DFT results

1. orthorhombic As2 Ga3 P1(110) slab (C2221), 5.3 Å thick: HSE06 (remark: doubtful: the cells may differ in a second way, such as a distortion that only some of them made, so their differences needn't come from the stated change) ionisation energy 5.04 eV
2. monoclinic Cd1 I1 Sb1 (P21/m), two-dimensional structure, 2-layer: r²SCAN+D3(BJ) ionisation energy 5.23 eV
3. S3 Sn2 Te1, two-dimensional structure: r2SCAN (remark: doubtful) ionisation energy 5.87 eV
4. ZrS2 (P21/m), (100) surface, 19.2 Å film: HSE06 ionisation energy 6.60 eV [measured: ZrS2 (P-3m1): ionisation energy 6.9 eV (single crystal, (001) face, photoemission threshold)]
5. orthorhombic Sb2 Sr2 Zn1(100) slab (Cmc21), 9.2 Å thick: r²SCAN+D3(BJ)-ATM ionisation energy 3.80 eV
6. monoclinic Au1 Ba1 Sc1 Se3(010) slab (P21/m), 4.1 Å thick: HISS ionisation energy 6.10 eV
7. monoclinic Hf1 Se10 Zr4 (C2/m), two-dimensional structure, 1 monolayer: rVV10 ionisation energy 5.72 eV
8. orthorhombic Ga1 In1 P1 Sb1(100) slab (Pmm2), 6.3 Å thick: sX-LDA ionisation energy 4.82 eV
9. Mg2SiO4 (Fddd), (001) surface, 5.4 Å film: PBEsol ionisation energy 6.87 eV
10. tetragonal Ag1 Cu1 In2 Se4(100) slab (I-42m), 5.9 Å thick: PBEsol ionisation energy 5.36 eV
11. orthorhombic Al2 As3 B1(010) slab (Imm2), 17.1 Å thick: LAK ionisation energy 4.89 eV
12. tetragonal Ga1 In3 P4(100) slab (I-42m), 14.4 Å thick: r2SCAN ionisation energy 5.55 eV
13. InMnI3 (C2/m), (110) surface, 8.5 Å film: HSE12 (remark: not the ground state) ionisation energy 6.51 eV
14. CaPb4S5 (Immm), (010) surface, 8.8 Å film: PBEsol ionisation energy 4.35 eV
15. Bi2S3 (R-3c), (0001) surface, 12.4 Å film: LDA ionisation energy 4.97 eV
16. orthorhombic Lu2 O5 Zr1(010) slab (Cmcm), 10.9 Å thick: HSE06 ionisation energy 7.34 eV
17. BaScCuSe3 (P21/m), (010) surface, 8.0 Å film: HSEsol ionisation energy 5.41 eV
18. orthorhombic O1 Zn1(100) slab (Pbca), 8.2 Å thick: optB88-vdW ionisation energy 5.70 eV [measured: O1 Zn1 (P63mc): ionisation energy 7.92 eV]
19. monoclinic Al2 In3 N3 P2(010) slab (Cm), 3.6 Å thick: r2SCAN ionisation energy 5.70 eV
20. trigonal Ba1 Mg2 O8 P2(10-11) slab (P-3), 8.0 Å thick: HSE06 ionisation energy 7.32 eV
21. orthorhombic Mg3 O4 Zn1(100) slab (Imm2), 8.7 Å thick: mBEEF ionisation energy 5.48 eV
22. rhombohedral Mg2 Pb3 S3 Se2(11-20) slab (R3m), 8.1 Å thick: HISS+SOC (remark: doubtful: the cells may differ in a second way, such as a distortion that only some of them made, so their differences needn't come from the stated change) ionisation energy 5.78 eV
23. trigonal Cd2 Mg1 Se3(10-10) slab (P-3m1), 6.8 Å thick: TASK ionisation energy 4.61 eV
24. monoclinic Ca1 I4 Li2(110) slab (C2/m), 17.3 Å thick: HSE06 ionisation energy 7.16 eV